DFT results

At the HSE (25% exact exchange, 33% in cubic BN) defect energies in mass action level, BAs with 10^18.1 beryllium dopant atoms per cubic centimetre, synthesized at 900 °C with the anion share set to 1 shows a log10 hole carrier concentration (cm-3) of 17.93 and a chemical-potential supersaturation of -0.412 eV. According to HSE06, rhombohedral K₃LuI₆ (space group R-3, no. 148) has a calculated bandgap of 4.77 eV. According to r²SCAN+rVV10, tetragonal Cs₃ZnCl₅ (space group I4/mcm, no. 140) has a formation energy of -2.11 eV/atom. At the r²SCAN level, SrCa2Bi2 (space group P-3m1) shows a formation energy of -1.10 eV/atom. According to PET-MAD, the (0001) surface of In2Hf4N3 (space group R-3m) has a H₂ dissociation TS energy from a machine-learning potential on structures it optimized of 0.91 eV and a co-adsorption energy of neighbouring H₂ fragments from a machine-learning interatomic potential at its own optimised geometries of 0.52 eV. At the r²SCAN level, the orthorhombic Hf₃GeN(1 3 0) surface (space group Cmcm, no. 63) (remark: on (130), nearest to Hf) shows a DFT-r2SCAN reaction barrier for H₂ dissociation from the adsorbed molecular precursor of 0.10 eV, a r2SCAN final-state (FS) energy of H₂ split into neighbouring adsorbates of -1.10 eV and a transition-state (TS) energy for H₂ splitting at the r2SCAN level of -0.26 eV. At the r²SCAN+rVV10 level, orthorhombic AlO(OH) (space group Cmc2₁, no. 36) shows a formation energy of -2.54 eV/atom. In the lab, it shows a formation enthalpy of -2.579 eV/atom (powder, high-temperature oxide-melt calorimetry). At the r²SCAN level, hexagonal Gd₂Ni (space group P6₃/mmc, no. 194) shows a volume of 26.4 Å^3/atom. According to HSE06, BaAgScTe3 (space group Cmcm) has a calculated bandgap of 1.04 eV. According to PBEsol, HfO2: polar orthorhombic HfO2 with 1 C and 1 La added, and 1 Hf and 2 O removed, in charge state +1, structure d11b7b has a net change in energy since the start of -0.07 eV. According to r²SCAN+rVV10, the orthorhombic BaAuP(1 1 0) surface (space group Cmcm, no. 63) has a surface formation energy of 0.67 J m-2. According to PBEsol, the Ir (substrate)/Co₁/Ni₃/Co₁/Rh₁/Zn₁/Ag₁ heterostructure strained by −2.5% has an elastic energy of the magnetic layer and cap of 2.47 J m-2. At the r²SCAN+rVV10 level, the tetragonal LaCu₂Ge₂(0 0 1) surface (space group I4/mmm, no. 139) shows a work function of 2.64 eV. At the r²SCAN level, monoclinic Ga₄Zr₃Sn₄O₂₀ (space group C2/m, no. 12) shows a net magnetization of 0.00 Bohr magnetons per atom. At the r²SCAN level, LaLuSeS2 (space group Pnma) shows a volume of 25.0 Å^3/atom. At the r²SCAN level, perovskite CsCaH₃ (space group Pm-3m, no. 221) shows a crystal density of 3.00 g cm⁻³, an E_hull (compound itself excluded from the hull) of 6 meV per atom and a crystal binding energy relative to isolated atoms of 2.46 eV/atom.